formula  space group  system  functional  result  experiment
Hf₂In₂N  R3̄m, No. 166  -  DFT (r2SCAN)  magnetic moment 0.00 μB per atom  -
CuGa₂O₂(AsO₄)  C2/c, No. 15  (021) surface plane  DFT (r2SCAN)  surface energy 0.56 J/m²  -
Al₂GeO₅  C2/c, No. 15  -  DFT (r2SCAN)  magnetic moment 0.00 μB per atom  -
NiIr₃  I4/mmm, No. 139  -  DFT (r2SCAN)  volume 13.4 Å³ per atom  -
CaBi2S4  R-3m  -  hybrid DFT (HSE06)  volume 27.6 Å³ per atom  -
Mo₆TlB₆  P4̄m2, No. 115  -  DFT (r2SCAN)  shear modulus 120 GPa; Young's modulus 299 GPa  -
Na3In2V3O12  Ia-3d  -  DFT (r2SCAN)  density 4.21 g/cm³; energy above competing phases -25 meV/atom; cohesive energy 5.17 eV/atom  -
AgAlF6  C2/m  -  hybrid DFT (HSE06)  calculated band gap 3.55 eV  -
Hg₃As₂Se₆  I4̄3m, No. 217  -  r2SCAN+rVV10  magnetic moment 0.00 μB per atom  -
SrZn₇Ge₈As₁₆  P4̄, No. 81  -  hybrid DFT (HSE06)  calculated band gap 0.69 eV  -
monoclinic Cu₂SiS₃  -  -  hybrid DFT (HSE06)  calculated band gap 2.52 eV  band gap 2.56 eV (powder)
VWMn₂Si₈  Pmmm, No. 47  -  DFT (r2SCAN)  bulk modulus 201 GPa  -
PdSbO₄  P2₁2₁2, No. 18  -  DFT (r2SCAN)  density 7.07 g/cm³; energy above competing phases 46 meV/atom; cohesive energy 4.01 eV/atom  -
Cd₃SnSF₆  R3m, No. 160  -  r2SCAN+rVV10  formation energy -2.13 eV per atom  -
V₅MoNi₂  P4̄m2, No. 115  -  DFT (r2SCAN)  formation energy -0.13 eV per atom  -
Ca₆Cu₆BiSbP₄  Amm2, No. 38  -  r2SCANh  volume 20.7 Å³ per atom  -
rhombohedral antimony selenide  -  -  r2SCAN+D4  volume 27.4 Å³ per atom  Sb2Se3 (Pnma): volume 26.92 Å³/atom (diffraction)
LiPt₅Cu₃  Pmmm, No. 47  -  DFT (r2SCAN)  volume 13.7 Å³ per atom  -
KMgP  P4/nmm, No. 129  -  DFT (r2SCAN)  density 2.10 g/cm³; energy above competing phases -167 meV/atom; cohesive energy 2.79 eV/atom  -
Na₂GeMoO₆  P3̄1c, No. 163  -  DFT (r2SCAN)  magnetic moment 0.00 μB per atom  -
D019 Ni₃Sn  -  -  DFT (r2SCAN)  formation energy -0.13 eV per atom  formation enthalpy -93.8 kJ/mol
KCu5S3  C2/c  -  DFT (r2SCAN)  density 4.70 g/cm³; cohesive energy 3.67 eV/atom; states at Fermi level 0.064 per eV per atom  -
Cu₂S (copper(I) sulfide)  P6₃22, No. 182  -  DFT (r2SCAN)  density 5.57 g/cm³; energy above competing phases 4 meV/atom; cohesive energy 3.79 eV/atom; states at Fermi level 0.08 per eV per atom  Cu2S (phase not stated): density 5.6 g/cm³ (293 to 298 K), cohesive energy 3.55 eV per atom (heats of formation)
Li₃As₄O₁₂  C2/m, No. 12  -  DFT (r2SCAN)  density 4.54 g/cm³; energy above competing phases 189 meV/atom; cohesive energy 4.04 eV/atom  -